DFT results

Q: What does r2SCAN+rVV10 give for TiTaRu$_{2}$ in P2/m (using the TiTaAl$_{2}$ cell parameters)?
A: The mean density of states in a window of roughly ±0.2 eV centred on E$_{F}$ is 0.995 states/eV per atom and the ⟨v$_{F}$⟩ is 3.175 10⁵ m/s.

Q: What does PET-OMat-S (machine-learned potential) give for Zr$_{5}$SiN$_{8}$ in I$\bar{4}$?
A: The K$_{0}$ is 111 GPa.

Q: What does HSE06@PBE give for CdZnPbGeO6 in R3?
A: The theoretical energy gap is 1.99 eV.

Q: What does TASK give for Hf$_{2}$SnSiO$_{8}$ in I$\bar{4}$m2?
A: The effective mass of electrons is 0.75 m_0.

Q: What does HSE06 give for ordered In$_{0.75}$Al$_{0.25}$As in Cm?
A: The theoretical direct band gap is 0.981 eV.

Q: What does LDA give for FePd$_{3}$ in Pmmm?
A: The net magnetic moment μ is 0.96 μB/atom.
As measured, FePd3 (Pm-3m) has a net moment of 1.1 μB/atom (reduced to 0 K, by magnetic induction measurements).

Task: estimate the SCAN result for Ti$_{2}$ZrC$_{3}$ in I4/mmm (using the Ti$_{2}$VC$_{3}$ cell parameters).
Answer: mean density of states in a window of roughly ±0.2 eV centred on E$_{F}$ 0.109 states/eV per atom

Task: estimate the r²SCAN result for a sheet of VFeI$_{6}$.
Answer: theoretical energy gap 0.00 eV

Task: estimate the PBE0@PBE result for Si$_{3}$CO$_{8}$ in P1.
Answer: theoretical energy gap 8.56 eV

Task: estimate the r2SCAN+D3(BJ)-ATM result for SrHgPI in Pmm2.
Answer: atomic volume 33.9 Å³/atom

Q: What does LDA give for W2Se3Te in P3m1 (remark: doubtful: it includes the strain energy of another functional's geometry)?
A: The ΔE$_{f}$ is -0.43 eV per atom.

Task: estimate the PBEsol result for Cu$_{2}$Al$_{2}$SSe$_{3}$ in C2 (remark: doubtful: it includes the strain energy of another functional's geometry).
Answer: ΔE$_{f}$ -0.62 eV per atom

Task: estimate the PET-OMat-S (machine-learned potential) result for LuScMn$_{4}$O$_{8}$ in C2/m (remark: not the ground state).
Answer: atomic volume 12.6 Å³/atom

Task: estimate the r²SCAN result for 2H-barium manganite in P6$_{3}$/mmc (remark: doubtful: it includes the strain energy of another functional's geometry).
Answer: total energy with respect to the P63mc structure -0.05 meV atom⁻¹

Q: What does MACE-MPA-0 (machine-learned potential) give for ScGaGeO in R$\bar{3}$m (remark: doubtful: it relaxed to a cell whose proportions differ from the given one's by over 8%)?
A: The atomic volume is 16.7 Å³/atom.

Task: estimate the PBE result for DyFe₂Co₂B in Cmm2.
Answer: atomic volume 12.6 Å³/atom

Q: What does PET-OMat-S (machine-learned potential) give for monoclinic hafnium vanadium aluminum silicide (Hf₃VAlSi₃) in Pm (+1.2% uniaxial strain along [010])?
A: The atomic volume is 16.7 Å³/atom.

Task: estimate the PBE result for Na$_{6}$O$_{2}$ClI in P4/mmm.
Answer: atomic volume 20.0 Å³/atom

Task: estimate the PBE result for Zn3InAlO6 in R3m (-2% biaxial strain in the (0001) plane).
Answer: strain component in the direction normal to (0001) 1.670 %

Task: estimate the PBEsol result for YAlN$_{2}$ in I4$_{1}$/amd (using the YScN$_{2}$ cell parameters).
Answer: mean nearest-neighbour distance 2.168 Å and mean distance between the aluminum site and the 6 closest atoms 2.272 Å

Task: estimate the PBEsol result for simple cubic tin.
Answer: Voigt–Reuss–Hill shear modulus 13.81 GPa, VRH Young's modulus 38.25 GPa, elastic stiffness constant C$_{11}$ 130.3 GPa, elastic stiffness constant C$_{12}$ 18.20 GPa, elastic stiffness constant C$_{44}$ 2.34 GPa and Poisson's ratio (Hill) 0.385
Experimentally, Sn (I41/amd) has a Poisson's ratio of 0.33 (293 K, annealed). Experimentally, Sn (β (tetragonal), I41/amd) has a Young's modulus of 44 GPa. Experimentally, Sn (β-Sn (white), I41/amd) has a shear modulus of 19.9 GPa.

Task: estimate the PBE result for B$_{6}$N$_{5}$P in Cm (-1.2% isotropic strain within the (001) plane).
Answer: cell parameter a 9.902 Å, lattice parameter b 2.633 Å, unit-cell edge length c 6.470 Å, theoretical density 3.398 g/cm^3, mean nearest-neighbour distance 1.596 Å and shortest P–neighbor distance in the first coordination shell 1.792 Å

Task: estimate the PET-OMat-S (machine-learned potential) result for ordered Sn$_{0.5}$Ge$_{0.5}$Se$_{2}$ in P2$_{1}$/c (-0.8% [010] uniaxial strain).
Answer: atomic volume 27.6 Å³/atom

Q: What does rev-vdW-DF2 give for potassium hexachlorotungstate(IV) in Fm$\bar{3}$m (-1% isotropic strain within the (001) plane)?
A: The mean density of states in a window of roughly ±0.2 eV centred on E$_{F}$ is 1.106 states/eV per atom.